Calculated properties

Calculations on Cs2Sb (Pnma) with RPBE (remark: it relaxed far from the starting structure) yield a V/N of 55.8 Å³ per atom. In experiments on it, the volume is 46.27 Å³/atom (diffraction). With MS2, we obtain for monoclinic CuO (C2/c) a heat of formation of -0.67 eV per atom. As measured, it has a formation enthalpy of -157.3 kJ/mol (tenorite, 298 K).